Compound  Space group  System  Method  Volume [Å³ per atom]  expt.
tetragonal intermetallic BaMg3Ga  I4mm  -  r2SCAN  28.7  -
fcc lanthanum metal  -  without spin polarization  r2SCAN  36.9  La (Fm-3m): volume = 37.30 Å³/atom (diffraction)
triclinic Ba8Sr7Bi8ZnIn8O48  P1  -  B3LYP  15.1  -
tetragonal cesium molybdenum nitride Cs3Mo2N5  I41  -  r2SCAN  23.0  -
Y2Fe2Co15  R-3m  -  r2SCAN  12.7  -
LaYO2(O2)  P21/m  -  r2SCAN  15.6  -
tetragonal distrontium stannate  P42/ncm  -  HSE06  14.8  -
monoclinic barium strontium nickel oxide Ba7Sr8NiO16  C2/m  -  r2SCAN  18.5  -